Computed values

DD-r2SCANH with spin-orbit coupling predicts that BaSbO3 (Fm-3m) has a calculated band gap of 1.82 eV. Measurements on it find a smallest direct gap of 2.54 eV (breathing-distorted cubic perovskite, powder, 300 K, diffuse reflectance spectroscopy).
PBEsol predicts that Mn4Al3Si5 (P4mm) has a density of 5.19 g/cm³ and a states at Fermi level of 0.47 per eV per atom.
r2SCAN gives ScCo3BeB (P6/mmm) a net magnetic moment of 0.32 μB per atom.
r2SCAN predicts that SrGdVO4 (I4mm) has a volume of 12.8 Å³ per atom.
r2SCAN predicts that LaMoN3 (Pbcm) has a volume of 14.9 Å³ per atom.
r2SCAN with spin-orbit coupling predicts that Lu2InF7 (Cmm2) has a spin splitting at the valence edge in r2SCAN of 0.000 meV, a Rashba coefficient of the valence edge in r2SCAN of 0.01 eV Å, a spin splitting at the conduction edge in r2SCAN of 0.000 meV, a Rashba coefficient of the conduction edge in r2SCAN of 0.03 eV Å and a valley splitting of the valence edge in r2SCAN of 0.000 meV.
optB86b-vdW gives CaAgBr3 (P-3m1) a net magnetic moment of 0.00 μB per atom.
r2SCAN+rVV10 predicts that CrOF (Pmn21) has a largest atomic moment of 2.27 μB, a magnetisation of 0.00 T and a lead of parallel spins over the best other order of -21 meV per magnetic atom.
PBE predicts that Ta3Fe3B2C (P-62m) has a formation energy of -0.47 eV per atom.
PBE predicts that LiRuF6 (R-3) has a net magnetic moment of 0.00 μB per atom.
optB86b-vdW gives Zr2AgCd (P4/mmm) a density of 8.32 g/cm³, an energy above competing phases of 50 meV/atom and a states at Fermi level of 0.93 per eV per atom.
PBE predicts that Na3VO4 (P-43n) has a net magnetic moment of 0.00 μB per atom.
PBE predicts that Sr2InPaO6 (I4/m) has a formation energy of -2.83 eV per atom.
r2SCAN gives La2Co15Al2 (R-3m) a density of 7.93 g/cm³, an energy above competing phases of 74 meV/atom, a cohesive energy of 4.58 eV/atom and a states at Fermi level of 0.66 per eV per atom.
r2SCAN+rVV10 gives gamma-Ag2WO4 (Fd-3m) a shear modulus of 13 GPa and a Young's modulus of 37 GPa.
PBE gives orthorhombic TlI a volume of 42.5 Å³ per atom. As measured, it has a volume of 38.86 Å³/atom (diffraction).